DFT results

Formula  Space group  Case  Theory  Result  measured
CsY3HfZr4N9  P3m1  -  r²SCAN+rVV10  magnetic moment per atom 0.0 μB per atom  -
orthorhombic BiHf$_{23}$O$_{48}$  Imm2  -  DFT-r2SCAN  volume 11 Å³/atom  -
trigonal GdNi$_3$  P3m1  -  DFT-r2SCAN  calculated density 9.70 g/cm3; energy relative to competing phases 35 meV atom⁻¹; cohesive energy per atom 4.78 eV atom⁻¹; N(E$_F$) 0.80 per eV per atom  -
monoclinic Na$_6$Mg(SO$_4$)$_4$  C2  -  r²SCAN+rVV10  volume 12 Å³/atom  Na6Mg(SO4)4 (P21/c): volume 12.57 Å³/atom (diffraction)
hexagonal Ti$_3$SiB$_4$  P6$_3$/mmc  -  DFT-r2SCAN  enthalpy of formation -1.0 eV atom⁻¹  -
orthorhombic Mg$_3$AsN  Imma  neutral nitrogen monovacancy, N-rich regime  DFT-r2SCAN  energy of formation 4.3 eV  -
rhombohedral MgW$_6$O$_{12}$  R$\bar{3}$  -  DFT-r2SCAN  magnetic moment per atom 0.0 μB per atom  -
orthorhombic MgSnS$_2$  Pnma  -  DFT-r2SCAN  B$_0$ 30 GPa  -